DFT results

[GGA-PBE] α-GaCuO2: computed least direct gap = 1.47 eV [measured: GaCuO2 (Pna21): band gap 1.47 eV (powder, diffuse reflectance absorption edge)]
[PBE0] inverse spinel Fe2CuO4 in Imma, #74: computed least direct gap = 3.42 eV
[B3LYP] KIn(TeO3)2 in Pnma: computed least direct gap = 4.72 eV
[CAM-B3LYP] tetragonal Ru2Ge3 in P-4c2, #116, on the r2SCAN structure: computed least direct gap = 3.06 eV [measured: band gap 0.34 eV (tetragonal high-temperature phase, high-temperature phase, gap derived from resistivity, resistivity vs temperature)]
[G0W0 from r2SCAN, plus r2SCAN's shift by spin-orbit coupling] orthorhombic Cd3Cs2Te4 in Ibam, #72, on the r2SCAN+rVV10 structure: computed least direct gap = 2.76 eV [measured: band gap 2.45 eV (single crystal, direct, undoped)]
[G0W0 from r2SCAN] BiTaO4 in Pnna, on the r2SCAN structure: computed least direct gap = 4.70 eV [measured: BiTaO4 (P-1): band gap 3.06 eV (powder, UV-vis diffuse reflectance)]
[revPBE] rhombohedral B4C in R-3m: computed least direct gap = 1.57 eV [measured: band gap 2.09 eV (boron carbide, exact stoichiometry not stated; later revised value)]
[PBE0] monoclinic KSb in P21/c, #14: computed least direct gap = 1.84 eV [measured: band gap 0.9 eV]
[B3LYP] Na2Ti3O7 in P21/m, on the r2SCAN structure: computed least direct gap = 5.08 eV [measured: optical gap 3.7 eV (pristine, undoped, UV-vis diffuse reflectance)]
[G0W0 from PBE] orthorhombic Sb2Se3 in Pnma, #62, on the r2SCAN+rVV10 structure: computed least direct gap = 1.41 eV [measured: smallest direct gap 1.17 eV (orthorhombic, 298 K)]
[r2SCAN0] α-Zn3P2, on the r2SCAN structure: computed least direct gap = 2.05 eV [measured: band gap 1.5 eV (tetragonal, direct)]
[HSE06 with spin-orbit coupling] tetragonal Bi2O2Se in I4/mmm, #139, on the r2SCAN structure: computed least direct gap = 1.68 eV